Within PET-OMat-S (machine-learned potential), HfAl in P-6m2 (remark: without LO-TO splitting) is found to have an ω_max(Γ) of 302 cm⁻¹. Sn2GeTe3 in No. 164 (under uniaxial strain of +1.6% in the [1-100] direction) was studied in PET-OMat-S (machine-learned potential), where its strain energy per atom equals 0.915 meV atom⁻¹ and its σ (uniaxial, tension positive) equals 0.607 GPa. Within LDA, CdMg3O4 in No. 6 is found to have a calculated lowest direct bandgap of 1.570 eV. Within PBE+U, Cs4Co2O5 in No. 15 is found to have a formation energy from the elements of -1.50 eV/atom. Within PBEsol, Pb2P2S7 in No. 5 (under uniaxial strain of +0.5% in the [001] direction) is found to have a longest P–X distance (X = first-shell neighbor) of 2.153 Å and an average transverse strain of -0.239 %. Within PBE0, Pb2SeTe in No. 166 is found to have a calculated lowest direct bandgap of 1.630 eV. Experiment gives PbSe0.5Te0.5 (alloy, Fm-3m) a band gap of 0.3 eV (300 K, optical gap). Hf3PtSi4 in No. 6 was studied in PET-OMat-S (machine-learned potential) (remark: without LO-TO splitting), where its ω_max(Γ) equals 388 cm⁻¹. ZrWSe4 in No. 123 was studied in PBEsol, where its density ρ equals 7.807 g/cc, its mean distance to the closest neighbouring atom equals 2.695 Å, its a-axis length equals 4.446 Å, its cell length c equals 6.358 Å and its mean distance between the tungsten site and the 8 closest atoms equals 2.676 Å. Sn2NbTiO6 in No. 107 was studied in PBEsol, where its density of states N(E) averaged over approximately E_F ± 0.2 eV equals 0.235 states/eV per atom. Within LDA, Sr2AsH in No. 123 (-3% isotropic strain within the (001) plane) is found to have a strain energy per atom of 17.20 meV atom⁻¹ and an average in-plane stress (σ_xx + σ_yy)/2 (tensile > 0) of -3.892 GPa. Nb4AlN5 in No. 166 was studied in MACE-MPA-0 (machine-learned potential), where its formation energy from the elements equals -0.96 eV/atom. Ag2NiSn in No. 216 (under uniaxial strain of -1% in the [001] direction) was studied in WC, where its volume per atom equals 16.5 Å³ per atom. NbRuCo2 in Pmm2 (+0.5% uniaxial strain along [100]) was studied in PBE, where its volume per atom equals 13.0 Å³ per atom. zinc-blende ZnS (-0.5% isotropic strain within the (111) plane) was studied in r2SCAN, where its volume per atom equals 19.4 Å³ per atom. In the lab, unstrained ZnS (F-43m) shows a volume of 19.78 Å³/atom (diffraction). Sr2HfGeO6 in No. 225 was studied in PBEsol, where its effective mass of electrons equals 0.37 mₑ. CdHgSe2 in No. 115 was studied in HSE06, where its calculated energy band gap equals 0.68 eV. Within PBE, h-ScN in P63/mmc (remark: doubtful) is found to have a static relative permittivity of 33.5. When ScN (Fm-3m) is measured, the static permittivity is 29.5 (film, spectroscopic ellipsometry). Within PBEsol, Ta8Nb2B5 in No. 12 (cell parameters taken from Ta8Nb2C5) is found to have a mean distance to the closest neighbouring atom of 2.209 Å and a mean distance between the boron site and the 6 closest atoms of 2.213 Å. Within PET-OMAD-S (machine-learned potential), TiTaSiGe in Pmm2 is found to have a formation energy from the elements of -0.42 eV/atom. lutetium oxyiodide in No. 129 was studied in PBE+D3(BJ), where its lowest optical-branch frequency at the BZ center (negative for an imaginary mode) equals 52.80 cm⁻¹, its direction-averaged optical dielectric constant equals 4.995, its orientationally averaged refractive index in the long-wavelength limit equals 2.235 and its signed birefringence (n_ε − n_ω) equals -0.214. Within r2SCAN, TaWO4 in No. 113 (under uniaxial strain of -3% in the [100] direction) is found to have a volume per atom of 11.4 Å³ per atom. Within GFN1-xTB (tight binding), a sheet of WMoSe4 is found to have a lowest optical-branch frequency at the BZ center (negative for an imaginary mode) of 88.27 cm⁻¹. Within PBEsol, cadmium metastannate in No. 12 (+1% isotropic strain within the (010) plane) is found to have a volume per atom of 14.2 Å³ per atom. NaYIr5Ag5 in No. 35 (6 GPa) was studied in MACE-MPA-0 (machine-learned potential), where its volume per atom equals 18.3 Å³ per atom.